Task: estimate the DFT-PBEsol result for InB3N4 in P-43m, No. 215 (-0.75% (001) biaxial strain).
Answer: CBM effective mass 0.97 m_e

Q: What does PET-OMat-S (machine-learned potential) give for CdZn2SSe2 in I-4m2, No. 119?
A: The arithmetic mean of the Voigt and Reuss shear moduli is 23.74 GPa, the modulus of elasticity (Hill average) is 62.18 GPa, the C11 is 91.54 GPa, the C12 is 25.11 GPa, the C13 is 44.78 GPa and the C33 is 77.58 GPa.

Q: What does DFT-PBEsol give for AuIn2 in Fm-3m?
A: The electron-phonon coupling constant λ is 0.385 and the electron mean free path λ (300 K) is 15.56 nm.

Task: estimate the DFT-r2SCAN result for PbSnTe2 in R-3m, No. 166.
Answer: calculated minimum direct band gap 0.607 eV

Task: estimate the DFT (LDA) result for fluorite CdF2 in Fm-3m.
Answer: CBM effective mass 0.37 m_e
In the lab, it shows an electron mass of 0.4 m_e.

Task: estimate the DFT-r2SCAN result for WMo2 in I4/mmm, No. 139.
Answer: density of states within about 0.2 eV of the Fermi energy 0.515 states/eV per atom, mean Fermi velocity ⟨v_F⟩ 7.516 10⁵ m/s, direction-averaged Drude plasma frequency 7.989 eV, ω_p (basal plane) 7.953 eV, unscreened plasma frequency along c 8.059 eV and ⟨ρλ⟩ (orientational average) 7.111 10⁻¹⁶ Ω m²

Task: estimate the PET-OMat-S (machine-learned potential) result for delta-HfN (under uniaxial strain of +1.6% in the [110] direction).
Answer: average volume per atom 11.7 Å³ per atom
In experiments on unstrained HfN (Fm-3m), the volume is 11.53 Å³/atom (diffraction).

Q: What does DFT-PBEsol give for 2H-Ge (at p = 6 GPa) (remark: without LO-TO splitting)?
A: The highest-frequency Γ mode without LO–TO splitting is 310 cm-1.
Measurements on Ge (4-layer polytype, P63/mmc) at ambient pressure find a highest zone-centre phonon of 299 cm⁻¹ (powder, Raman).

Task: estimate the DFT-r2SCAN result for SiC in P-6m2, No. 187.
Answer: average volume per atom 11.0 Å³ per atom
When SiC (R3m) is measured, the volume is 10.36 Å³/atom (diffraction).

Task: estimate the DFT-PBEsol result for Pt2Al3 in P-3m1, No. 164 (under uniaxial strain of +0.5% in the [0001] direction).
Answer: density of states within about 0.2 eV of the Fermi energy 0.172 states/eV per atom, direction-averaged Drude plasma frequency 5.414 eV, ω_p (basal plane) 5.888 eV, unscreened plasma frequency along c 4.313 eV, ⟨ρλ⟩ (orientational average) 17.26 10⁻¹⁶ Ω m² and bulk resistivity × MFP, basal plane 14.57 10⁻¹⁶ Ω m²

Q: What does DFT-PBEsol give for MgPd3 in I4/mmm?
A: The bulk resistivity × MFP, basal plane is 15.19 10⁻¹⁶ Ω m² and the ρλ along the c-axis is 22.01 10⁻¹⁶ Ω m².

Q: What does DFT-PBEsol give for Na2IBr in P4/mmm?
A: The calculated band gap E_g is 3.73 eV.